Computed values

| Formula | Space group | System | Method | Remark | Calculated smallest direct gap [eV] | measured |
|---|---|---|---|---|---|---|
| double perovskite Cs2NaBiF6 | - | - | HSE06 | - | 6.688 | - |
| SnPtS4 | P2/m | +1% biaxial strain in the (100) plane, other dimensions held | GW (G₀W₀@PBE) | - | 1.695 | - |
| AgBiO2 | C2/m | +2.4% uniaxial strain along [001], other dimensions held | HSE06@PBE | - | 3.138 | - |
| CaPtF6 | R-3 | - | HSEsol | - | 4.702 | - |
| cubic perovskite PbSnO3 | Pm-3m | - | GW (G₀W₀@PBE) | - | 3.849 | PbSnO3 (Fd-3m): band gap 2.8 eV (powder, UV-vis diffuse reflectance) |
| Y2O2Se | P-3m1 | on the lattice of La2O2Se | PBEsol | - | 1.788 | - |
| CsCl-type CsBr | - | - | HSE06@PBE | - | 5.359 | band gap 7.3 eV |
| ordered ZnGe0.5Si0.5N2 | Pc | +2.25% biaxial strain in the (001) plane, other dimensions held | HSE06@PBE | - | 3.844 | - |
| TiO2 | P42/mnm | on the lattice of VO2 | LDA | - | 1.840 | unstrained TiO2 (rutile, P42/mnm): smallest direct gap 3.2 eV |
| InBAlN3 | P21 | -3.6% uniaxial strain along [010] | HSE06@PBE | - | 3.743 | - |
| cubic perovskite CsCaF3 | Pm-3m | - | LDA (VWN) | - | 6.948 | - |
| Cs2FBr | P4/mmm | - | revPBE | - | 4.655 | - |
| Cu2CN2 | I4/mmm | -2.25% biaxial strain in the (100) plane, other dimensions held | PBEsol | - | 1.410 | - |
| rock-salt InN | Fm-3m | - | PBEsol | doubtful: the gap is so narrow that the bands may be crossed or inverted | 0.988 | InN (P63mc): band gap 0.7 eV (approximate) |
| tetragonal SrZrO3 | - | - | PBE0@PBE | - | 6.425 | - |
| ordered Si0.5Ge0.5 | Pmma | -1% biaxial strain in the (100) plane | HSEsol | - | 0.962 | - |
| ZnSiO3 | R32 | +1% biaxial strain in the (0001) plane | PBEsol | - | 3.381 | - |
| ordered CuIn0.5Al0.5Se2 | P-3m1 | - | LDA | - | 0.709 | - |
| cubic HfO2 | Fm-3m | - | GW (G₀W₀@PBE) | - | 5.382 | HfO2 (monoclinic, P21/c): smallest direct gap 5.61 eV (powder, 300 K, diffuse reflectance) |
| SrTaSbO6 | F-43m | - | HSE03 | - | 4.400 | - |
| tetragonal BaTiO3 | - | +0.75% biaxial strain in the (001) plane | HSE06 | - | 3.562 | unstrained BaTiO3 (tetragonal, P4mm): smallest direct gap 3.13 eV (single crystal, 298 K, from k^2 extrapolation, optical absorption edge) |
| 6H-SiC | P63mc | started as P63mc | GFN1-xTB (tight binding) | - | 2.961 | SiC (3C, F-43m): smallest direct gap 6.0 eV (298 K) |
| zincblende CdS | - | - | LDA | - | 1.171 | band gap 2.41 eV (cubic) |
| ordered W0.5Mo0.5SSe | Cm | +0.8% uniaxial strain along [010] | GFN1-xTB (tight binding) | - | 1.523 | W0.5Mo0.5SSe (alloy, P63/mmc): optical gap 1.74 eV (nanostructure, UV-Vis absorbance) |
| Cd2SnGeO6 | R3 | - | LDA | - | 0.976 | - |
| Sc3InN4 | P21/m | +1.5% uniaxial strain along [100] | WC | - | 0.843 | - |
| Hf2GeTiO8 | Pmm2 | - | HSE06 | - | 2.873 | - |
| W2MoO9 | Cmmm | - | MS2 | - | 1.153 | - |
| YAlN2 | R-3m | - | GW (G₀W₀@PBEsol) | - | 3.075 | - |
| SrLaZnSbO6 | F-43m | - | HSE06@PBE | - | 3.911 | - |
| ScInGa2O6 | R3 | - | mBJ | - | 4.975 | - |
| ordered Sn0.25Ge0.5Si0.25O2 | P3 | at 10 GPa | HSE06@PBE | - | 5.066 | - |